Ga₂Al₂C₃ (space group F-43m, cubic) | r2SCAN | volume per atom: 11.5 A^3/atom
KCuMn₂O₆ (space group P-31m, trigonal) | r2SCAN+U | volume per atom: 13.7 A^3/atom
Bi₂MnO₆ (space group P-31c, trigonal) | r2SCAN+U | volume per atom: 13.3 A^3/atom
R-Nb₂O₅ | r2SCAN | volume per atom: 14.0 A^3/atom; vs experiment: volume 14.64 Å³/atom (diffraction)
rhombohedral BiI₃ | r2SCAN+rVV10 | volume per atom: 42.9 A^3/atom; vs experiment: volume 42.23 Å³/atom (diffraction)
Cs₂CaH₂F₂ (space group I4/mmm, tetragonal) | r2SCAN+rVV10 | volume per atom: 21.2 A^3/atom
HoRhZn (space group Pnma, orthorhombic) | r2SCAN | volume per atom: 18.3 A^3/atom
BaIr₂Si₂ (space group I4/mmm, tetragonal) | r2SCAN | volume per atom: 20.5 A^3/atom
RbY(SO4)2 (space group P-3m1) | r2SCAN | volume per atom: 17.2 A^3/atom
BAs (space group R3m, rhombohedral) | r2SCAN | volume per atom: 13.7 A^3/atom; vs experiment: BAs (F-43m): volume 13.63 Å³/atom (diffraction)
CaNd₈S₉F₈ (space group Amm2, orthorhombic) | r2SCAN | volume per atom: 18.8 A^3/atom
TlLuS₂ (space group R-3m, rhombohedral) | r2SCAN+rVV10 | volume per atom: 24.6 A^3/atom
zavaritskite (BiOF) (space group P4/nmm) | optB86b-vdW | volume per atom: 14.6 A^3/atom; vs experiment: volume 14.57 Å³/atom (diffraction)
Be₂SiO₄ (space group I-4, tetragonal) | r2SCAN | volume per atom: 8.5 A^3/atom; vs experiment: Be2SiO4 (R-3): volume 8.85 Å³/atom (diffraction)
PtGaAl (space group R-3m, rhombohedral) | r2SCAN | volume per atom: 17.2 A^3/atom
Ba₂Rh (space group Fm-3m, cubic) | r2SCAN+rVV10 | volume per atom: 34.4 A^3/atom
Gd₂RuPd (space group Fm-3m, cubic) | r2SCAN | volume per atom: 20.9 A^3/atom
CdP₂H₄ (space group I-42d, tetragonal) | r2SCAN+rVV10 | volume per atom: 17.5 A^3/atom
RbNbB₂O₆ (space group P-1, triclinic) | r2SCAN | volume per atom: 14.0 A^3/atom; vs experiment: RbNbB2O6 (Pc): volume 13.71 Å³/atom (diffraction)
BaPt (space group Cmcm, orthorhombic) | r2SCAN | volume per atom: 29.6 A^3/atom; vs experiment: BaPt (P63/mmc): volume 30.01 Å³/atom (293 K, diffraction)
C15 Laves phase BaRh₂ | r2SCAN | volume per atom: 20.3 A^3/atom
ScPd (space group Pm-3m, cubic) | r2SCAN+rVV10 | volume per atom: 17.7 A^3/atom; vs experiment: volume 17.69 Å³/atom (diffraction)
DyRh₃B₂ (space group P6/mmm, hexagonal) | r2SCAN | volume per atom: 13.1 A^3/atom
Cs₂NaBiCl₆ (space group P-3m1, trigonal) | r2SCAN+rVV10 | volume per atom: 31.1 A^3/atom; vs experiment: Cs2NaBiCl6 (Fm-3m): volume 31.87 Å³/atom (298 K, diffraction)
WS2Cl2 (space group C2/m) | r2SCAN+rVV10 | volume per atom: 23.2 A^3/atom
CuZn (space group P4/nmm) | r2SCAN | volume per atom: 12.5 A^3/atom; vs experiment: CuZn (Pm-3m): volume 12.77 Å³/atom (diffraction)
Sr₂HgBr₆ (space group R-3, rhombohedral) | rev-vdW-DF2 | volume per atom: 34.0 A^3/atom
La₂RuPdGe₂ (space group Pmmn, orthorhombic), spin-paired calculation | r2SCAN+rVV10 | volume per atom: 22.2 A^3/atom
wurtzite ZnO (space group P6₃mc, hexagonal) | HSE06 | volume per atom: 11.9 A^3/atom; vs experiment: volume 11.80 Å³/atom (diffraction)
Na₃VO₄ (space group I-42m, tetragonal) | r2SCAN | volume per atom: 13.7 A^3/atom
SrIn2Bi2 (space group P63/mmc) | r2SCAN+rVV10 | volume per atom: 35.5 A^3/atom
NaPtAs (space group I4₁md, tetragonal) | r2SCAN | volume per atom: 21.2 A^3/atom